Simulation summary

formula  space group  case  functional  remark  result  experiment
Sn2LaLiO6  R3, no. 146  -  PBEsol  -  lowest optical phonon at the zone centre (negative if imaginary) 87.15 cm⁻¹; mean electronic relative permittivity 4.644; long-wavelength refractive index (mean over directions) 2.155; birefringence (extraordinary less ordinary index) -0.038  -
Be3ZnS2Se2  R3m  -1.5% biaxial strain in the (0001) plane  HSE06  -  theoretical band gap 2.48 eV  -
Sc4AsSb2Bi  P2/m, no. 10  -2.4% isotropic strain within the (001) plane  HSE06  -  theoretical band gap 0.00 eV  -
NaRb5S2Te  P4/mmm, no. 123  -  r2SCAN  -  electron effective mass 0.40 m_e  -
GaRh7  Fm-3m, no. 225  uniaxial [001] strain of +1.6%  LDA  -  density of states within about 0.2 eV of the Fermi level 1.086 states/eV per atom  -
Al2MnV  F-43m, no. 216  uniaxial [110] strain of -1%  r2SCAN  -  theoretical smallest direct gap 0.545 eV  -
Zn3Ag2Ni  P4/mmm, no. 123  -  SevenNet-0 (machine-learned potential)  -  volume 14.8 Å³/atom  -
PtTa  R-3m, no. 166  -  SCAN  doubtful: it includes the strain energy of another functional's geometry  energy relative to the P4/mmm structure 397.8 meV/atom  -
monoclinic silicon arsenide  -  at p = 6 GPa  rev-vdW-DF2  -  volume 20.1 Å³/atom  -
HfCaSb2  R3m, no. 160  constrained to the CaTiSb2 lattice  HSE06  -  theoretical band gap 0.00 eV  -
Ga3In3NAs5  Pmm2, no. 25  -  LDA  -  density of states within about 0.4 eV of the Fermi level 0.072 states/eV per atom  -
InSbTe3  R3m, no. 160  +1.5% [1-100]/[0001] shear strain  r2SCAN+D3(BJ)  -  energy relative to the unstrained cell 0.119 meV/atom; shear stress 0.082 GPa  -
ordered Ba2BO3Br0.5Cl0.5  P3m1, no. 156  -  r2SCAN+D3(BJ)-ATM  without LO-TO splitting  highest zone-center phonon 1218 cm-1  -
NiNa2Br5  I4mm, no. 107  -  SevenNet-l3i5 (machine-learned potential)  doubtful: it relaxed to a cell whose proportions differ from the given one's by over 8%  volume 31.7 Å³/atom  -
ordered ScTe0.5Se1.5  P1, no. 1  -3% isotropic strain within the (010) plane  PET-OMat-S (machine-learned potential)  -  lowest optical phonon at the zone centre (negative if imaginary) 39.22 cm⁻¹  -
HgBa2O2Br2  C2/m, no. 12  -  r2SCAN  -  theoretical band gap 3.93 eV  -
GaAg2BSSe3  P1, no. 1  +1% isotropic strain within the (001) plane  PBEsol  doubtful  mean electronic relative permittivity 9.172; long-wavelength refractive index (mean over directions) 3.029  -
Al2CaB2O7  R32, no. 155  at p = 8 GPa  HSE06+BSE  -  binding energy of the lowest direct exciton 1.175 eV; energy of the lowest bright exciton 5.580 eV; refractive index at 589 nm with excitons 1.648  -
ordered In0.8Al0.2As0.8Sb0.2  R3m, no. 160  -  PET-MAD-S 1.6 (machine-learned potential)  -  shear modulus (Hill average) 24.27 GPa; Young's modulus (Hill average) 63.31 GPa; elastic constant C11 92.27 GPa; elastic constant C12 37.78 GPa; elastic constant C13 31.70 GPa; elastic constant C33 98.73 GPa  -
RhGdH6  R-3m, no. 166  -  PBEsol  -  density 6.882 g/cm³; mean distance to the nearest neighbour 1.740 Å; lattice constant a 4.427 Å; lattice constant c 11.35 Å; mean distance from the Gd site to its 12 nearest neighbours 2.428 Å  -
TlLaS2  R-3m, no. 166  -  WC  -  hole mass (harmonic mean over directions) 0.424 m_e  -
HfTiPtSe6  P3m1  -  r2SCAN+D3(BJ)  -  formation energy -1.09 eV/atom  -
Ba4Cl3FAt4  I-42m  -  rev-vdW-DF2  -  theoretical band gap 3.31 eV  -
Mg2HgSSe2  P3m1, no. 156  -  PBEsol  doubtful  mean electronic relative permittivity 6.891; long-wavelength refractive index (mean over directions) 2.625  -
NbSeS4  C2/c  -  rVV10  -  volume 23.3 Å³/atom  -
aluminum chloride (AlCl3)  R-3, no. 148  at p = 4.5 GPa  vdW-DF2  -  volume 20.5 Å³/atom  AlCl3 (C2/m) at ambient pressure: volume = 22.09 Å³/atom (diffraction)
ZnLaPO  R-3m, no. 166  -  AM05  -  hole mass (harmonic mean over directions) 0.407 m_e  -
CaAuSb  P63mc  +1.2% uniaxial strain along [1-100]  PBEsol  without LO-TO splitting  highest zone-center phonon 217 cm-1  -
ordered TiCuIn0.5Ga0.5  P-6m2, no. 187  -  HSE06  doubtful: it includes the strain energy of another functional's geometry  formation energy -0.21 eV/atom  -
CuCa  Cmcm, no. 63  -  LDA  -  lowest optical phonon at the zone centre (negative if imaginary) 122.6 cm⁻¹  -
Sr3Ra3S5O  Cm, no. 8  -  PBEsol  -  hole mass (harmonic mean over directions) 0.632 m_e; shear modulus (Hill average) 21.49 GPa; Young's modulus (Hill average) 52.75 GPa; highest zone-centre vibration of the computed cell 254.1 cm⁻¹; energy of mixing from RaSrS2 and RaSrO2 in the R-3m structure 55.84 meV/atom; Poisson's ratio (Hill average) 0.227  -
Ga3Sc4N7  Immm, no. 71  constrained to the Sc4In3N7 lattice  HSE06  -  theoretical band gap 2.27 eV  -